First-principles data

LiAg (P4/mmm, tetragonal) by DFT (PBEsol) → volume per atom 15.0 Å³/atom; vs measured: LiAg (Pm-3m): volume = 15.90 Å³/atom (diffraction)
α-MgCl2 by PBE+D3(BJ) → volume per atom 22.0 Å³/atom; vs measured: volume = 21.88 Å³/atom (diffraction)
NaAgBi2O6 (R3) by PW91 → volume per atom 15.4 Å³/atom
ZrPbSi3Ge5 (Imm2, orthorhombic) by r2SCAN meta-GGA → volume per atom 24.7 Å³/atom
In2AsSb (P3m1) by DFT (PBE) → volume per atom 32.7 Å³/atom
Li3Al2GaO6 (C2/m, monoclinic) by MACE-MPA-0 (machine-learned potential) → volume per atom 8.6 Å³/atom
Al6NP2As3 (Cm, monoclinic) by r2SCAN meta-GGA → volume per atom 19.6 Å³/atom
TiNbRu2 (P4/mmm, tetragonal) by PET-OMat-S (machine-learned potential) → volume per atom 15.3 Å³/atom
Sn2SSe (R-3m, rhombohedral) by DFT (PBEsol) → volume per atom 25.0 Å³/atom
HfTiGe2Si2 (F222, orthorhombic) by DFT (PBEsol) → volume per atom 15.7 Å³/atom
LaYAl2O6 (R32, rhombohedral) by WC → volume per atom 10.5 Å³/atom
W2S3Se (Pm, monoclinic) by PBE+D3(BJ) → volume per atom 18.0 Å³/atom
In3AlGa2Se6 (Cm, monoclinic) by r²SCAN+rVV10 (remark: doubtful: it relaxed to a cell whose proportions differ from the given one's by over 8%) → volume per atom 25.7 Å³/atom
GeSiCSn (R3m, rhombohedral) by DFT (PBEsol) → volume per atom 18.4 Å³/atom
tetragonal HfO2 by r2SCAN meta-GGA → volume per atom 10.9 Å³/atom; vs measured: HfO2 (P21/c): volume = 11.53 Å³/atom (diffraction)
ilmenite-type ZnGeO3 (R-3) by rigid-ion Morse (force field) → volume per atom 9.7 Å³/atom
wurtzite GaN by DFT (PBE) → volume per atom 11.8 Å³/atom; vs measured: volume = 11.52 Å³/atom (diffraction)
InGa5Al2As8 (Pm, monoclinic) by PET-OMat-S (machine-learned potential) → volume per atom 24.4 Å³/atom
Ni3Al4 (C2/m, monoclinic) by EAM (force field) → volume per atom 13.9 Å³/atom
ZrTaC2 (P4/mmm) by DFT (PBEsol) → volume per atom 11.7 Å³/atom
MgZn4Te5 (R3m, rhombohedral) by PET-OMAD-S (machine-learned potential) → volume per atom 29.0 Å³/atom
ScGaAlInO6 (R3, rhombohedral) by r2SCAN meta-GGA → volume per atom 10.6 Å³/atom
Ba4F4BrClI2 (I4mm) by DFT (PBEsol) → volume per atom 26.4 Å³/atom
Al2PAs (Pmn2_1, orthorhombic) by PET-OMat-S (machine-learned potential) → volume per atom 22.1 Å³/atom
natisite-type Li2TiSiO5 by rigid-ion Morse (force field) (remark: doubtful: it relaxed to a cell whose proportions differ from the given one's by over 8%) → volume per atom 9.7 Å³/atom
Ge2SiN4 (R3m) by vdW-DF-C09 → volume per atom 9.7 Å³/atom
L12 Fe3Pd by DFT (PBE) → volume per atom 13.0 Å³/atom; vs measured: volume = 13.91 Å³/atom (diffraction)
Zr3CN2 (P-3m1) by PET-OMat-S (machine-learned potential) → volume per atom 12.5 Å³/atom
GaB2Al3N6 (P31m, trigonal) by r2SCAN meta-GGA → volume per atom 8.9 Å³/atom
NiCrO4 (Cmcm, orthorhombic) by DFT (PBEsol) → volume per atom 11.1 Å³/atom; vs measured: volume = 11.51 Å³/atom (diffraction)
TaAsCl (R3m, rhombohedral) by PBE+D3(BJ) → volume per atom 19.3 Å³/atom
Hf2SnSiO8 (I-4m2, tetragonal) by r2SCAN meta-GGA → volume per atom 11.9 Å³/atom